{"compound": "C3H5AuFN", "space_group": "P21/m, no. 11", "method": "HSE06+D3(BJ)", "calculated smallest direct gap [eV]": 4.898, "hole mass (harmonic mean over directions) [m_e]": 1.955}
{"compound": "C6Br3F3", "space_group": "C2/c, no. 15", "method": "r2SCAN0", "calculated smallest direct gap [eV]": 4.987}
{"compound": "4H-ZnS", "system": "[0001], [1-100] shear strain component = +5.4%", "method": "HSE", "calculated smallest direct gap [eV]": 3.217, "energy relative to the unstrained cell [meV/atom]": 5.393, "shear stress [GPa]": 1.591, "experiment": "unstrained ZnS (4H, P63mc): band gap = 3.85 eV"}
{"compound": "Sr2TeSe", "space_group": "P4/mmm", "method": "GGA-PBEsol", "calculated smallest direct gap [eV]": 0.654}
{"compound": "Na4K2I5Cl", "space_group": "C2/m, no. 12", "system": "[010], [001] shear strain component = +2.4%", "method": "r²SCAN", "remark": "doubtful: the differences between the cells may be largely numerical noise or rounding", "calculated smallest direct gap [eV]": 4.215}
{"compound": "low cristobalite (SiO2)", "method": "HSE06@PBE", "calculated smallest direct gap [eV]": 7.530, "experiment": "SiO2 (P42/mnm): optical gap = 8.75 eV (single crystal, 290 K, optical absorption threshold)"}
{"compound": "Zr2HfS2Se4", "space_group": "P3m1", "system": "-1.5% biaxial strain in the (0001) plane", "method": "HSE", "calculated smallest direct gap [eV]": 1.643, "median energy of the optical transitions [eV]": 4.128}
{"compound": "Be2Cd3SSe4", "space_group": "I-4m2, no. 119", "system": "(001) in-plane biaxial strain of +3%, no out-of-plane cell relaxation", "method": "GW (G0W0 from PBEsol)", "calculated smallest direct gap [eV]": 1.741}
{"compound": "C4H5N3O2", "space_group": "P1, no. 1", "system": "+2% [010] uniaxial strain, lateral dimensions fixed", "method": "HSE06+D3", "calculated smallest direct gap [eV]": 3.408, "hole mass (harmonic mean over directions) [m_e]": 1.687, "energy relative to the unstrained cell [meV/atom]": 0.012, "uniaxial stress, positive in tension [GPa]": 0.556}
{"compound": "CO2 phase III", "system": "at 1 GPa", "method": "HSE06+D3", "calculated smallest direct gap [eV]": 8.969, "hole mass (harmonic mean over directions) [m_e]": 2.616}
{"compound": "HgIn2O4", "space_group": "Fd-3m, no. 227", "method": "HSE", "calculated smallest direct gap [eV]": 1.731, "shear modulus (Hill average) [GPa]": 46.17, "Young's modulus (Hill average) [GPa]": 125.3, "elastic constant C11 [GPa]": 185.7, "elastic constant C12 [GPa]": 126.1, "elastic constant C44 [GPa]": 61.96}
{"compound": "BiSeI", "space_group": "P21/m, no. 11", "system": "(100) plane strained biaxially by +0.5%", "method": "r2SCAN+D3(BJ)", "calculated smallest direct gap [eV]": 1.795, "experiment": "BiSeI (Pnma): smallest direct gap = 1.39 eV (film, room-temperature photoluminescence peak)"}